With PBE, we obtain for ordered In$_{0.5}$Ga$_{0.25}$Al$_{0.25}$P$_{0.5}$As$_{0.5}$ (P1, triclinic) a total energy minus that of the Pm configuration in which 62% of pairs are unlike of 0.650 meV per atom.
With LDA, we obtain for half-Heusler NiMnSb (F$\bar{4}$3m, cubic) a total magnetic moment per atom of 1.32 μB per atom. Measurements on it find a saturation moment per atom of 1.4 μB (ground state).
Calculations on SnSi$_{4}$C$_{3}$Ge$_{2}$ (R3m, rhombohedral) (at 6 GPa) with LDA yield an atomic volume of 14.4 Å3/atom.
With MACE-MPA-0+D3(BJ) (machine-learned potential), we obtain for tetragonal SrHfO3 (I4/mcm) (-2.25% biaxial strain in the (001) plane, other dimensions held) a total energy per atom referenced to zero strain of 16.03 meV per atom and a mean in-plane stress (negative in compression) of -8.823 GPa.
With PET-MAD-S 1.6 (machine-learned potential), we obtain for fluorite HfH2 (Fm-3m) (remark: doubtful: the cell is unstable against strain in DFT) a C$_{11}$ of 111.3 GPa, a C$_{12}$ of 122.5 GPa and a C$_{44}$ of 48.35 GPa.
With PW91, we obtain for potassium hexachlorotungstate(IV) (Fm$\bar{3}$m, cubic) a mean density of states in a window of roughly ±0.2 eV centred on E$_{F}$ of 1.091 states/eV per atom.
With MACE-MPA-0 (machine-learned potential), we obtain for ordered Ba$_{0.5}$Sr$_{0.5}$ZnGe (P$\bar{6}$m2, hexagonal) a frequency of the lowest Γ-point optical mode (negative values denote imaginary frequencies) of 60.62 1/cm.
Calculations on CSi$_{3}$ (P3m1, trigonal) with r²SCAN yield a B$_{0}$ of 120 GPa.
Calculations on ordered Mg$_{0.4}$Zn$_{0.6}$O (Cm, monoclinic) with mBJ (remark: doubtful) yield a m$_{h}$* (harmonic average over directions) of 1.276 m_e.
With PBE, we obtain for CsCl-type rubidium chloride (+3% biaxial strain in the (111) plane, other dimensions held) a theoretical direct gap E$_{g}$,dir of 4.619 eV. When unstrained RbCl (Fm-3m) is measured, the band gap is 8.5 eV.
With LDA+U, we obtain for Hf$_{3}$VS$_{8}$ (P$\bar{3}$m1, trigonal) (+2% biaxial strain in the (0001) plane, other dimensions held) a highest spin moment of any atom of 0.308 μ_B.
With PBE, we obtain for ordered Ta$_{0.25}$Nb$_{0.75}$P (Cc, monoclinic) (Cc order with 50% unlike pairs) a ΔE$_{f}$ of -1.02 eV atom⁻¹.
Calculations on cubic BTO (Pm$\bar{3}$m, cubic) (-0.8% uniaxial strain along [110]) with r²SCAN yield a frequency of the lowest Γ-point optical mode (negative values denote imaginary frequencies) of -234.4 1/cm.
With LDA+SOC, we obtain for cubic BaCl2 (Fm-3m) a theoretical VBM–CBM gap of 5.17 eV.
With SCAN, we obtain for In2Al4N5Sb (P3m1) (at 2 GPa) a mean density of states in a window of roughly ±0.4 eV centred on E$_{F}$ of 0.106 states/eV per atom.
Calculations on Mo4S5Se3 (Pm) (Pm order with 25% unlike pairs) with LDA yield an atomic volume of 18.0 Å3/atom.